Simulation summary

We ran GGA-PBEsol on cubic Te (Pm3̄m) and found that its near-Fermi-level density of states (DOS, window half-width ≈ 0.2 eV) is 0.574 states/eV per atom and its Fermi-surface average of v_F is 15.51 10⁵ m/s.
When Sb2S3 (C2/m) is calculated with PET-OMat-S+D3(BJ) (machine-learned potential), the mean atomic volume is 24 Å3/atom. Experimentally, Sb2S3 (Pnma) has a volume of 24.16 Å³/atom (diffraction).
When tetragonal Ba1 Mn1 Zn2 (P4/mmm) (ferromagnetic order) is calculated with WC, the near-Fermi-level density of states (DOS, window half-width ≈ 0.4 eV) is 0.695 states/eV per atom, the spin polarisation near the Fermi level is -21.50 % and the maximum local spin moment is 3.668 μB.
When orthorhombic SiSe₂ ((100) plane strained biaxially by +1%) is calculated with r2SCAN+D3(BJ), the electron band mass is 0.69 m_e.
When rhombohedral Cr1 Ni3 (R3̄m) ((0001) plane strained biaxially by -1.2%) is calculated with GGA-PBE, the lattice parameter a is 2.460 Å, the lattice parameter c is 24.78 Å, the crystallographic density D_x is 8.749 g/cm^3, the mean NN distance is 2.460 Å, the minimum first-shell distance around Ni is 2.460 Å and the d_max from Ni to its first coordination shell is 2.515 Å.
When orthorhombic Hf3 Ni2 Si3 (Cmcm) ((001) plane strained biaxially by -2%) is calculated with GGA-PBEsol, the lattice parameter a is 3.735 Å, the b-axis length is 9.541 Å, the lattice parameter c is 13.00 Å, the crystallographic density D_x is 10.57 g/cm^3, the mean NN distance is 2.415 Å and the minimum first-shell distance around Ni is 2.226 Å. In experiments on Hf3 Ni2 Si3 (Cmcm), a = 3.831, b = 9.862, c = 13.003 Å (diffraction, on the paper's own axes). In experiments on unstrained Hf3 Ni2 Si3 (orthorhombic, Cmcm), the density is 9.97 g/cm³ (X-ray density, X-ray diffraction).
When a sheet of Bi4 Ge1 Sn1 Te8 is calculated with GGA-PBEsol, the lattice parameter a is 4.300 Å, the b-axis length is 7.461 Å, the mean NN distance is 3.005 Å, the distance between the outermost atomic planes is 11.25 Å, the minimum first-shell distance around Te is 2.780 Å and the d_max from Te to its first coordination shell is 3.302 Å.
When a sheet of ZrS2 (+4% uniaxial strain along a shortest lattice vector) is calculated with r2SCAN+rVV10, the calculated minimum direct energy gap is 1.776 eV.
We ran GGA-PBEsol on cubic K1 O6 Sn2 Y1 (Fm3̄m) and found that its electron band mass is 0.22 m_e.
We ran rev-vdW-DF2 on orthorhombic B1 N1 (Fmm2) (pressure: 4 GPa) and found that its lattice parameter a is 2.506 Å, its b-axis length is 6.095 Å, its lattice parameter c is 4.326 Å, its crystallographic density D_x is 2.495 g/cm^3, its mean NN distance is 1.444 Å and its minimum first-shell distance around N is 1.444 Å. In experiments on B1 N1 (cubic, F-43m) at ambient pressure, the density is 3.48 g/cm³ (theoretical full density).
When rhombohedral Co1 Ni1 Si3 V1 (R3m) (+3.6% [0001] uniaxial strain) is calculated with r²SCAN, the near-Fermi-level density of states (DOS, window half-width ≈ 0.4 eV) is 0.469 states/eV per atom, the E(ε) − E(0) is 14.18 meV atom⁻¹ and the uniaxial stress σ (positive in tension) is 9.454 GPa.
When tetragonal Cr2 In1 (I4/mmm) (+1.8% [100]/[001] shear strain) is calculated with GGA-PBEsol, the calculated band gap E_g is 0.0 eV.
We ran GGA-PBE on kagome LuMn₆Sn₆ (P6/mmm) ((0001) plane strained biaxially by -1%) and found that its net magnetic moment μ is 1.0 μB/atom.
When LiAlH4 (I41/a) (-1% uniaxial strain along [001]) is calculated with GGA-PBEsol, the calculated minimum direct energy gap is 3.601 eV.
When ScAuO2 (R-3m) (at 10 GPa) is calculated with r²SCAN, the G_H is 38.13 GPa, the E_Hill is 107.3 GPa, the elastic constant C11 is 263.1 GPa, the elastic constant C12 is 108.8 GPa and the elastic constant C13 is 152.2 GPa.
When monoclinic Mg4 O8 Ti1 Zr1 (C2/m) (+1.5% [001] uniaxial strain) is calculated with MACE-MPA-0+D3(BJ) (machine-learned potential), the E(ε) − E(0) is 1.884 meV atom⁻¹ and the uniaxial stress σ (positive in tension) is 3.470 GPa.